Calculations on Sn2SSeTe2 (space group P3m1) ((0001) biaxial strain, ε = -2%) with r2SCAN-L yield a density of electronic states g(E) within roughly 0.2 eV on either side of the Fermi level of 0.254 states/eV per atom. With DFT-PBEsol, we obtain for AgMgTi4Zr6 (space group I4/mmm) (remark: without LO-TO splitting) a highest phonon wavenumber at q = 0 (without LO–TO splitting) of 268 1/cm. With DFT-PBEsol, we obtain for SnGe3Se8 (space group P-4) a zero-frequency electronic refractive index (directional average) of 2.859. Calculations on SnSTe (space group P63mc) (+1% [1-100] uniaxial strain) with DFT (LDA) yield a density of electronic states g(E) within roughly 0.2 eV on either side of the Fermi level of 0.318 states/eV per atom. With PBEsol on HSE06 bands with spin–orbit coupling, we obtain for WSSe (space group R3m) ((0001) biaxial strain, ε = +1.5%) a 300 K electron mobility, perpendicular to the plane of strain of 0.782 cm²/Vs, a Tr(μh)/3 at T = 300 K of 482.7 cm²/Vs, a ⟨μh⟩ in the strained plane (300 K) of 604.0 cm²/Vs and a p-type carrier mobility at 300 K, perpendicular to the plane of applied strain of 240.1 cm²/Vs. Calculations on KCsTe (space group F-43m) with DFT-PBEsol yield a CBM effective mass of 0.31 mₑ. With MS2, we obtain for TiYB4 (space group Pmma) (2/2 SL) a density of electronic states g(E) within roughly 0.4 eV on either side of the Fermi level of 0.249 states/eV per atom. Calculations on SnCd2O4 (space group Pbam) ((100) biaxial strain, ε = -2.4%) with DFT-r2SCAN yield an average volume per atom of 12 Å³/atom. Experimentally, unstrained SnCd2O4 (Pbam) has a volume of 12.51 Å³/atom (diffraction). Calculations on Mg2SrH6 (space group P4/mmm) (under 16 GPa) with DFT-r2SCAN yield a wavenumber of the lowest-lying optical phonon at the Brillouin zone centre (negative if imaginary) of -331.1 1/cm, an ε∞ (isotropic average) of 3.577, a zero-frequency electronic refractive index (directional average) of 1.891 and a birefringence (ne − no) of -0.110. Calculations on GaInS3 (space group Cmc21) with r2SCAN+D3(BJ) yield a wavenumber of the lowest-lying optical phonon at the Brillouin zone centre (negative if imaginary) of 42.87 1/cm. Calculations on Fe2MnSi3 (space group Cmmm) (cell parameters taken from MnFe2Ge3) with MS1 yield a total magnetic moment per atom of 0.9 μB/atom. Calculations on AgScSe2 (space group P2/m) with DFT-r2SCAN yield a density ρ of 5.422 g/cm^3, a mean nearest-neighbor separation of 2.632 angstrom, a unit cell dimension a of 6.808 angstrom, a b-axis lattice constant of 3.963 angstrom, a length of lattice vector c of 7.058 angstrom and a lattice angle β of the conventional cell of 91.15 degrees. In experiments on AgScSe2 (orthorhombic, AgErSe2 type, P212121), the density is 5.33 g/cm³ (X-ray density). With PET-MAD-S 1.6 (machine-learned potential), we obtain for Sr2V2O7 (space group C2/m) a bulk elastic modulus of 66 GPa. With PET-MAD-S 1.6 (machine-learned potential), we obtain for YScCS (space group P-3m1) a Voigt–Reuss–Hill shear modulus of 80.92 GPa, an aggregate Young's modulus Y (VRH) of 193.2 GPa, a stiffness matrix element C11 of 209.9 GPa, a stiffness matrix element C12 of 49.05 GPa, a stiffness matrix element C13 of 46.08 GPa and a stiffness matrix element C33 of 247.5 GPa. With BLYP, we obtain for Li2GeSe3 (space group Imm2) a wavenumber of the lowest-lying optical phonon at the Brillouin zone centre (negative if imaginary) of 57.27 1/cm. Calculations on AuTi4SiC2 (space group P-6m2) with DFT-PBEsol (remark: doubtful: the average over energy may be far from the value at the Fermi level itself, and can even change the other way) yield a density of electronic states g(E) within roughly 0.2 eV on either side of the Fermi level of 0.585 states/eV per atom.